DFT results

AlB2-type vanadium diboride (space group P6/mmm) / PBE / volume per atom 7.8 Å3/atom [observed: volume 7.93 Å³/atom (295 K, diffraction)]
In$_{5}$Al$_{3}$N$_{8}$ (space group C2/m), C2/m order with 58% unlike pairs / r²SCAN / volume per atom 11.7 Å3/atom
K$_{2}$ClBr (space group R-3m), +0.75% biaxial strain in the (0001) plane / PBEsol / volume per atom 32.6 Å3/atom
Ba$_{2}$LiSbO$_{4}$ (space group P4/mmm) / SevenNet-0 (machine-learned potential) / volume per atom 19.6 Å3/atom
GeSiO$_{4}$ (space group Ima2) / rigid-ion Morse (force field) / volume per atom 21.2 Å3/atom
rhombohedral Sb2Se3 (space group R-3m) / PBEsol+D3(BJ) / volume per atom 24.8 Å3/atom [observed: Sb2Se3 (Pnma): volume 26.92 Å³/atom (diffraction)]
MnFePt$_{6}$ (space group P4/mmm) / PET-OMat-S (machine-learned potential) / volume per atom 15.0 Å3/atom
NbW$_{3}$S$_{4}$Se$_{4}$ (space group Pm), +1.5% uniaxial strain along [010] / r2SCAN+D3(BJ) / volume per atom 19.7 Å3/atom
NaInS$_{2}$ (space group R-3m) / PET-OMat-S (machine-learned potential) / volume per atom 21.6 Å3/atom [observed: volume 20.76 Å³/atom (diffraction)]
Ni3Ag3Al2 (space group Pmm2), -2% biaxial strain in the (001) plane / PET-OMat-S (machine-learned potential) / volume per atom 14.0 Å3/atom
SnCSi$_{2}$O$_{8}$ (space group C2), -1.5% biaxial strain in the (001) plane / MACE-MPA-0 (machine-learned potential) / volume per atom 12.4 Å3/atom
SnSi3Ge4 (space group Amm2), -3% biaxial strain in the (010) plane / LDA / volume per atom 21.9 Å3/atom